According to r2SCAN+rVV10, BaSbS2F (P-1, no. 2) has a C11 of 72.9 GPa, a C12 of 11.7 GPa, a C13 of 19.0 GPa, a C22 of 54.5 GPa, a C23 of 18.2 GPa and a C33 of 42.8 GPa.

According to r2SCAN+rVV10, 2,4,6-trichloro-1,3,5-triazine (C3N3Cl3) (C2/c, no. 15) has a C46 of 0.0 GPa.

At the r2SCAN level, Y4Cu7O16 (P-1) shows a C45 of -6.7 GPa, a C46 of -8.9 GPa and a C56 of -14.8 GPa.

According to r2SCAN, Ir3RuLa2As4 (P-4m2, no. 115) has a C11 of 243 GPa, a C12 of 119 GPa, a C13 of 120 GPa, a C33 of 253 GPa, a C44 of 76.3 GPa and a C66 of 73.4 GPa.

At the r2SCAN+U level, Mo2Co2NaO10H3 (C2/m, no. 12) shows a C46 of 2.4 GPa.

According to r2SCAN, Heusler AlTaRu2 (Fm-3m, no. 225) has a C11 of 472 GPa, a C12 of 156 GPa and a C44 of 145 GPa.

At the r2SCAN level, BaMg6In2 (P4/mmm) shows a C11 of 77.0 GPa, a C12 of 5.1 GPa, a C13 of 31.8 GPa, a C33 of 42.4 GPa, a C44 of 33.7 GPa and a C66 of 20.2 GPa.

According to r2SCAN+U, MnCaGeO4 (Pnma, no. 62) has a C11 of 137 GPa, a C12 of 72.2 GPa, a C13 of 70.9 GPa, a C22 of 158 GPa, a C23 of 81.4 GPa and a C33 of 206 GPa.

According to r2SCAN+U, iron(III) tantalate (FeTaO4) (Pnc2, no. 30) has a C11 of 335 GPa, a C12 of 158 GPa, a C13 of 121 GPa, a C22 of 318 GPa, a C23 of 174 GPa and a C33 of 309 GPa.

According to r2SCAN, Cu2O (P21/m) has a C44 of 75.6 GPa, a C55 of 24.0 GPa, a C66 of 17.8 GPa, a C15 of 10.8 GPa, a C25 of 13.6 GPa and a C35 of 41.8 GPa.

According to r2SCAN, Al3Ag (Pmmn, no. 59) has a C44 of 52.4 GPa, a C55 of 59.9 GPa and a C66 of 46.0 GPa.

According to r2SCAN, ScY5 (Cm, no. 8) has a C11 of 79.3 GPa, a C12 of 20.6 GPa, a C13 of 21.9 GPa, a C22 of 83.7 GPa, a C23 of 27.9 GPa and a C33 of 80.3 GPa.

At the r2SCAN level, Nd3Si2O8Cl (C2/c) shows a C46 of -0.8 GPa.

According to r2SCAN+rVV10, BiTlO2 (C2/c, no. 15) has a C11 of 52.5 GPa, a C12 of 16.0 GPa, a C13 of 47.7 GPa, a C22 of 21.7 GPa, a C23 of 15.9 GPa and a C33 of 61.7 GPa.

At the r2SCAN level, Al4Ta2Y (I4/mmm, no. 139) shows a C11 of 223 GPa, a C12 of 96.2 GPa, a C13 of 63.9 GPa, a C33 of 269 GPa, a C44 of 87.4 GPa and a C66 of 122 GPa.

At the r2SCAN level, tilasite (CaMgAsO4F) (remark: elastically unstable) shows a C46 of 31.7 GPa.

According to r2SCAN, In2Au3Pd3 (Pmmm, no. 47) has a C11 of 182 GPa, a C12 of 132 GPa, a C13 of 127 GPa, a C22 of 181 GPa, a C23 of 135 GPa and a C33 of 178 GPa.

In the lab, LiYF4 (I41/a) shows a C11 of 121 GPa (ultrasonic), a C12 of 60.9 GPa (single crystal), a C13 of 52.6 GPa (single crystal), a C33 of 156 GPa (ultrasonic), a C44 of 40.6 GPa (ultrasonic) and a C66 of 17.7 GPa (ultrasonic). According to r2SCAN, LiYF4 (I41/a) has a C11 of 126 GPa, a C12 of 57.2 GPa, a C13 of 64.8 GPa, a C33 of 171 GPa, a C44 of 40.7 GPa and a C66 of 23.4 GPa.

At the r2SCAN level, OsTaSb (F-43m, no. 216) shows a C11 of 312 GPa, a C12 of 152 GPa and a C44 of 86.6 GPa.

At the r2SCAN level, V2ScB6 (P6/mmm, no. 191) shows a C11 of 639 GPa, a C12 of 64.4 GPa, a C13 of 90.1 GPa, a C33 of 311 GPa and a C44 of 225 GPa.

At the r2SCAN level, Mg2Rh5GaB2 (P4/mbm) shows a C11 of 320 GPa, a C12 of 140 GPa, a C13 of 119 GPa, a C33 of 405 GPa, a C44 of 91.5 GPa and a C66 of 99.5 GPa.

According to r2SCAN, AuNbHf (P4/nmm, no. 129) has a C11 of 222 GPa, a C12 of 117 GPa, a C13 of 126 GPa, a C33 of 246 GPa, a C44 of 51.4 GPa and a C66 of 76.3 GPa.

According to r2SCAN, CoLa2CaBa (P4/mmm, no. 123) has a C11 of 31.8 GPa, a C12 of 7.6 GPa, a C13 of 17.1 GPa, a C33 of 47.9 GPa, a C44 of 14.0 GPa and a C66 of 19.4 GPa.

At the r2SCAN level, calcium tantalum oxynitride (CaTaO2N) (Pmc21, no. 26) shows a C11 of 378 GPa, a C12 of 97.2 GPa, a C13 of 92.1 GPa, a C22 of 303 GPa, a C23 of 88.3 GPa and a C33 of 297 GPa.